Computed values

Formula, Symmetry, System, experiment, Method, Remark, Highest zone-center phonon [cm-1]
RuNiCoGa, "F-43m, no. 216", -, -, MACE-MPA-0 (machine-learned potential), without LO-TO splitting, 200
MgTaCu4, "F-43m, no. 216", -, -, PET-OMAD-S (machine-learned potential), without LO-TO splitting, 347
TaRuCu4, "F-43m, no. 216", -, -, PBEsol, without LO-TO splitting, 405
C2H5Cl, "P21/c, no. 14", at 1 GPa, -, rVV10, without LO-TO splitting, 3094
Ag8SbP2, "C2/m, no. 12", -, -, PET-OMat-S (machine-learned potential), without LO-TO splitting, 287
Hf4V5, "I4/mmm, no. 139", -, -, PET-OMat-S (machine-learned potential), without LO-TO splitting, 275
TaS2, -, sheet, -, PBEsol, without LO-TO splitting, 375
CO2, "P42/mnm, no. 136", -, "CO2 (alpha-CO2 (cubic), Pa-3): highest zone-centre phonon = 2344 cm⁻¹ (film, 65 K, infrared transmission spectroscopy)", PBEsol+D3, without LO-TO splitting, 2366
Cd2HgS2Se, "Imm2, no. 44", -, -, vdW-DF, without LO-TO splitting, 257
SrB6, "Pm-3m, no. 221", -, -, r2SCAN, without LO-TO splitting, 1208
ordered W0.5Mo0.5S1.5Se0.5, -, "sheet, +1% uniaxial strain in its plane, at right angles to a shortest lattice vector", -, PBEsol, without LO-TO splitting, 442
SbCl5, "P21/c, no. 14", at 3 GPa, -, r2SCAN+D3(BJ), without LO-TO splitting, 402
C14H4S12, "P-1, no. 2", at 6 GPa, -, CHGNet 0.3.0+D3(BJ) (machine-learned potential), without LO-TO splitting, 3178
Ni7AuSn8, "P-3m1, no. 164", -, -, PBEsol, without LO-TO splitting, 269
WRu4Al3, I4/mmm, -, -, PBEsol, without LO-TO splitting, 374
Ag2CuAl5, "Cmmm, no. 65", -, -, PET-MAD-S 1.6 (machine-learned potential), without LO-TO splitting, 370
NaAgBaCrV2O8, P3m1, -, -, PET-OMat-S (machine-learned potential), without LO-TO splitting, 870
NdIr2Cd, "Pmma, no. 51", -, -, MACE-MPA-0 (machine-learned potential), without LO-TO splitting, 166
Pt6In, "R-3, no. 148", -, -, PET-OMat-S (machine-learned potential), without LO-TO splitting, 166
Ca2NiPtO6, "P-3m1, no. 164", -, -, CHGNet 0.3.0+D3(BJ) (machine-learned potential), without LO-TO splitting, 709
Hg5ZnS2Te4, P3m1, -, -, r2SCAN, without LO-TO splitting, 298
KBaP, F-43m, -, -, CAM-B3LYP, without LO-TO splitting, 176
SnSSe, "P63mc, no. 186", +1% biaxial strain in the (0001) plane, -, LDA, without LO-TO splitting, 314
Li2HfS2Se, "C2/m, no. 12", -, -, PET-OMAD-S (machine-learned potential), without LO-TO splitting, 431
La4CoBi2, P21/m, -, -, PBEsol, without LO-TO splitting, 186
CdTiN2, "I41/amd, no. 141", -, -, PBEsol, without LO-TO splitting, 554
TaCu8, "I4/mmm, no. 139", -, -, EAM (force field), without LO-TO splitting, 248
LaLuO3, "R-3c, no. 167", -, -, PBEsol, without LO-TO splitting, 654
YNiMn, "Pmma, no. 51", -, -, PBEsol, without LO-TO splitting, 329
InGaMgSe4, R3m, -, -, PBEsol+D3, without LO-TO splitting, 322
Mo3W3Sn2, R-3, -, -, SevenNet-l3i5 (machine-learned potential), without LO-TO splitting, 236
BaAu4Bi4, I4/m, -, -, PBEsol, without LO-TO splitting, 145